{"compound": "CdAgF₃", "space_group": "R3c, rhombohedral", "method": "r2SCAN", "volume [Å³ per atom]": 15}
{"compound": "Ga₂Ni₉Re", "space_group": "P4/mmm, tetragonal", "method": "r2SCAN", "volume [Å³ per atom]": 11}
{"compound": "Zr2NCl", "space_group": "P-3m1", "method": "r²SCAN+rVV10", "volume [Å³ per atom]": 17}
{"compound": "VCoO₄", "space_group": "C2, monoclinic", "method": "r²SCAN+U", "volume [Å³ per atom]": 16}
{"compound": "LiAlO₄H₄", "space_group": "Pm, monoclinic", "method": "r²SCAN+rVV10", "volume [Å³ per atom]": 7}
{"compound": "BiTi₆Sb", "space_group": "Pm3̄, cubic", "method": "r2SCAN", "volume [Å³ per atom]": 18}
{"compound": "V₂F₅", "space_group": "C2/c, monoclinic", "method": "r²SCAN+rVV10", "volume [Å³ per atom]": 12}
{"compound": "SbAsF₆", "space_group": "R3m, rhombohedral", "method": "r²SCAN+D4", "volume [Å³ per atom]": 17}
{"compound": "Co₃TaSi₂", "space_group": "P6/mmm, hexagonal", "method": "r2SCAN", "volume [Å³ per atom]": 12}
{"compound": "MoRu₂Sb", "space_group": "I4/mmm, tetragonal", "method": "r2SCAN", "volume [Å³ per atom]": 16}
{"compound": "Cd₂P₂O₇", "space_group": "P3̄1m, trigonal", "experimental value": "Cd2P2O7 (P-1): volume 12.12 Å³/atom (292 K, diffraction)", "method": "r2SCAN", "volume [Å³ per atom]": 14}
{"compound": "ZnMg₂As₂", "space_group": "P3m1, trigonal", "method": "HSE06", "volume [Å³ per atom]": 20}
{"compound": "AgMn₂LiAs₂", "space_group": "P4/nmm, tetragonal", "method": "HSE06", "volume [Å³ per atom]": 19}
{"compound": "Fe₂Co₂Li₃O₈", "space_group": "C2/m, monoclinic", "method": "r²SCAN+U", "volume [Å³ per atom]": 9}
{"compound": "Li7Ge2O6F3", "space_group": "R-3", "method": "r²SCANh", "volume [Å³ per atom]": 8}
{"compound": "Mo₂RuSe₄", "space_group": "P1̄, triclinic", "method": "PBEsol", "volume [Å³ per atom]": 21}
{"compound": "LuKS₂", "space_group": "P6₃/mmc, hexagonal", "experimental value": "LuKS2 (R-3m): volume 24.61 Å³/atom (301 K, diffraction)", "method": "r2SCAN", "volume [Å³ per atom]": 25}
{"compound": "MnCuCs₂Cl₆", "space_group": "I4/mmm, tetragonal", "method": "PBE", "volume [Å³ per atom]": 29}
{"compound": "EuBaO₂", "space_group": "R3̄m, rhombohedral", "method": "r2SCAN", "volume [Å³ per atom]": 18}
{"compound": "Co₃FePrSi₄", "space_group": "I4/mmm, tetragonal", "method": "r2SCAN", "volume [Å³ per atom]": 13}
{"compound": "GaLiK₂N₂", "space_group": "Ibam, orthorhombic", "method": "r2SCAN", "volume [Å³ per atom]": 15}
{"compound": "MnRhGe", "space_group": "Pnma", "experimental value": "MnRhGe (Ima2): volume 14.71 Å³/atom (diffraction)", "method": "r2SCAN", "volume [Å³ per atom]": 15}
{"compound": "GaAgLa₂O₆", "space_group": "R3̄, rhombohedral", "method": "r2SCAN", "volume [Å³ per atom]": 13}
{"compound": "AgMgGaTe3", "space_group": "Cm", "method": "r2SCAN", "volume [Å³ per atom]": 32}
{"compound": "OsWTa₂", "space_group": "P4₂/mmc, tetragonal", "method": "PBE", "volume [Å³ per atom]": 17}
{"compound": "ZnMg₂N₂", "space_group": "C2/m, monoclinic", "method": "HSE06", "volume [Å³ per atom]": 12}
{"compound": "HfNa₂TeO₆", "space_group": "P2₁/c, monoclinic", "method": "HSE06", "volume [Å³ per atom]": 12}
{"compound": "Sc₂CF₂", "space_group": "R3̄m, rhombohedral", "method": "r²SCAN+rVV10", "volume [Å³ per atom]": 13}
{"compound": "Rh₆K₃Ge₂Sb₄", "space_group": "I4/mmm, tetragonal", "method": "r²SCAN+rVV10", "volume [Å³ per atom]": 23}
{"compound": "AgI", "space_group": "Fm-3m", "experimental value": "AgI (P6mm): volume 34.45 Å³/atom (diffraction)", "method": "r²SCAN+rVV10", "volume [Å³ per atom]": 28}
{"compound": "Os₂ScB₃", "space_group": "Cmcm, orthorhombic", "method": "r2SCAN", "volume [Å³ per atom]": 11}
{"compound": "Cd₃Tm", "space_group": "Cmcm, orthorhombic", "system": "spin polarisation off", "experimental value": "Cd3Tm (Cmcm): volume 22.60 Å³/atom (diffraction)", "method": "r2SCAN", "volume [Å³ per atom]": 23}